compound  symmetry  system  functional  remark  result  observed
MoRh4  #139  -  DFT-HSE06  -  mean atomic volume 14 A^3/atom  -
Ga4SiGeTe2  #82  -  vdW-DF-C09  -  E_form -0.1 eV per atom  -
Nb4InTe4Se4  F-43m  (001) surface, 5.5 Å film  DFT-PBEsol  -  WF 4.7 eV  -
YSc2AlN4  C2/m  neutral Y-on-Al antisite, 32-atom cell  DFT (LDA)  -  calculated electronic gap between occupied and empty levels 0.127 eV  -
Y2ScIrGa3Sn2  #38  -  DFT-r2SCAN  -  theoretical density 7.556 g/cc; mean NN distance 2.747 Å; cell length a 4.250 Å; lattice constant b 12.20 Å; c-axis lattice parameter 7.302 Å; mean bond length at the Sn site for 9-fold coordination 3.009 Å  -
n = 2 Ruddlesden–Popper Sr3Ti2O7  -  As-for-O substitution (AsO) (site 2 of 3), 1 out of 14  DFT-r2SCAN  -  total spin moment ms of the cell 1.002 Bohr magnetons; largest single-site spin moment (m_max) 0.352 Bohr magnetons  -
D022 HfGa3  -  Sn-for-Ga substitution (SnGa) (site 2 of 2), 1 out of 27  DFT-r2SCAN  -  cell length a 3.870 Å; c-axis lattice parameter 9.069 Å; average bond length at the dopant site (12 nearest neighbors) 2.970 Å; change in cell volume per atom 1.169 %  -
zircon-type yttrium chromate(V)  -  (110) surface, slab thickness = 7.5 Å  PET-OMat-S (machine-learned potential)  -  E_surf 0.6 J m⁻²  -
Cu3P2O8  #146  As-for-P substitution (AsP) (site 1 of 2), 1 out of 4  DFT-PBEsol  not the ground state  total spin moment ms of the cell 6 Bohr magnetons; largest single-site spin moment (m_max) 0.622 Bohr magnetons  -
gallium-III(001) slab  -  slab thickness = 11.2 Å  PBEsol+D3  doubtful  average DOS within approximately ±0.2 eV of the Fermi level 0.319 states/eV per atom  -
HfZrCr4  #216  -  BEEF-vdW  -  average DOS within approximately ±0.4 eV of the Fermi level 0.832 states/eV per atom  -
CoAlSi  P21/m  Cu substituting for Co, 1 in 12  PET-OMat-S (machine-learned potential)  -  substitution energy 1.3 eV  -
PdNiGe  #129  Mo-for-Ni substitution (MoNi), 1 out of 8  DFT-PBEsol  -  substitution energy 2.4 eV  -
Sc5PtNi4  #123  -  DFT-HSE06  -  average DOS within approximately ±0.2 eV of the Fermi level 0.552 states/eV per atom  -
Ba6NiCu  #163  Co-for-Ni substitution (CoNi), 1 out of 4  DFT-PBEsol  -  average DOS within approximately ±0.4 eV of the Fermi level 0.957 states/eV per atom  -
AuCu4(110) slab  #87  slab thickness = 12.4 Å  DFT-r2SCAN  -  E_surf 1.7 J m⁻²  Cu0.8Au0.2 (alloy): mean surface energy = 1.16 J/m² (1123 K)
Y4Zn3Al  #166  Mg-for-Zn substitution (MgZn) (site 2 of 2), doped with 16.7% magnesium  DFT-PBEsol  -  average DOS within approximately ±0.4 eV of the Fermi level 0.805 states/eV per atom  -
MgSc6SnN8  P-42m  S substituting for N (next to 1 Mg and 3 Sc), 1 in 16  DFT-HSE06  -  calculated largest Eg near the Fermi energy 2.363 eV; calculated electronic gap between occupied and empty levels 0.000 eV  -
In4PAs3  Pm  Si substituting for P, 1 in 4  r²SCAN+rVV10  -  calculated largest Eg near the Fermi energy 0.331 eV; calculated electronic gap between occupied and empty levels 0.000 eV  -
La3Ni2Si3  Cmcm  -  MACE-MPA-0 (machine-learned potential)  -  mean atomic volume 22 A^3/atom  -
Ba2AlGa3Se8  Pm  -  DFT (LDA)  -  calculated VBM–CBM gap 1.9 eV  -
Cd4SSeTe2  #38  I-for-Se substitution (ISe), 1 out of 4  DFT-PBEsol  -  calculated largest Eg near the Fermi energy 0.450 eV; calculated electronic gap between occupied and empty levels 0.000 eV  -
V4O9N  #1  intermediate pair  OFR2  doubtful: it includes the strain energy of another functional's geometry  pair interaction energy (negative = attractive) -3.148 eV  -
MgBiS2Br  -  (100) film, about 13 Å thick (on the ordered crystal's own axes)  WC  -  conduction band minimum below the vacuum level 3.9 eV  -
Rb2MgSnTe4  #121  -  HLE17  -  mh* (harmonic average over directions) 0.943 m_e  -
Ni7GaAs2  #139  P-for-As substitution (PAs), 1 out of 10  DFT (LDA)  doubtful: it includes the strain energy of another functional's geometry  substitution energy -1.1 eV  -
ScFe6Sn6  P6/mmm  Zn substituting for Sn (site 3 of 3), 1 in 18  PBEsol+DMFT  -  highest long-lived on-site d-electron moment in the paramagnetic (PM) phase 1.549 Bohr magnetons; largest unscreened (instantaneous) d-shell local moment 2.183 Bohr magnetons  -
CoPd  #166  -  DFT (LDA)  -  magnetization M 1.0 μB per atom  CoPd (alloy, Fm-3m): saturation moment per atom = 1.165 μB (magnetic induction)
rock salt niobium monocarbide  #225  -  HSEsol  -  average DOS within approximately ±0.4 eV of the Fermi level 0.289 states/eV per atom  -
BaTa6O16  #38  -  DFT-r2SCAN  -  calculated largest Eg near the Fermi energy 2.752 eV; calculated electronic gap between occupied and empty levels 2.752 eV  -
Ti2Ta(10-11) slab  #191  slab thickness = 9.1 Å  DFT-r2SCAN  doubtful: the cells may differ in a second way, such as a distortion that only some of them made, so their differences needn't come from the stated change  E_surf 2.3 J m⁻²  -
BaPd2Au(10-10) slab  #166  slab thickness = 4.0 Å  PET-OMat-S (machine-learned potential)  -  E_surf 0.8 J m⁻²  -